Al4GeSiS10 [#31], -0.8% (001) biaxial strain | GGA-PBE | effective mass of electrons 0.46 mₑ
strontium chromium fluoride SrCr2F10 [#5] | PBE+U | lattice parameter along the a axis 9.435 Å | unit cell dimension b 6.922 Å | lattice parameter c 7.570 Å | β (conventional cell) 116.1 °
Ti-Co-Al compound TiCoAl4 [#166] | TPSS | DOS near EF (about ±0.2 eV) 0.795 states/eV per atom
copper lead antimonide Cu6PbSb [#123] | GGA-PBE | enthalpy of formation 0.2 eV/atom
GeSi3O8 [#12] | LDA (VWN) | hole effective mass (harmonic mean over directions) 1.193 mₑ
lead zirconium ruthenium oxide Pb2ZrRuO6 [#12] | GGA-PBE | V/N 13 A^3/atom
niobium tungsten vanadium sulfide Nb2WVS8 [#156] | PBE+D3(BJ) | DOS near EF (about ±0.4 eV) 0.472 states/eV per atom | spin polarization near EF -10.49 % | highest spin moment of any atom 0.810 μ_B
magnesium zinc oxide MgZnO2 [#156] | PBEsol0 | computed energy gap 4.0 eV; vs expt.: MgZnO2 (alloy, P63mc): band gap 4.5 eV (film)
Rh-Ni-Cu compound RhNiCu [#42] | PET-OMat-S (machine-learned potential) | V/N 13 A^3/atom
BaSnO2Se [#123] | PBE+D3(BJ) | V/N 20 A^3/atom
titanium tin sulfide TiSn3S8 [#166] | GGA-PBEsol | enthalpy of formation -0.6 eV/atom
tin silicide Sn9Si [#160] | PET-OMAD-S (machine-learned potential) | lowest Γ-point phonon frequency excluding acoustic modes (imaginary reported as negative) 23.34 cm⁻¹
V6CN5 [#10], under biaxial strain of +2% in the (001) plane, other dimensions fixed | optB86b-vdW | DOS near EF (about ±0.4 eV) 0.867 states/eV per atom
Na3Li3CdBr8 [C2/m], -0.75% biaxial strain in the (100) plane | GGA-PBEsol | computed smallest direct gap 3.282 eV
Re-Pt-Ni compound RePt2Ni [#123] | GGA-PBEsol | mass per unit volume 19.15 g/cm3 | ⟨dNN⟩ 2.683 Å | lattice parameter along the a axis 3.794 Å | lattice parameter c 3.826 Å | ⟨dNN⟩ (Re site, 12-fold coordination) 2.690 Å
Mn-Ni-Ag compound MnNiAg2 [#123], in the MnNiZn2 lattice | LDA (remark: doubtful) | spin polarization near EF 8.35 %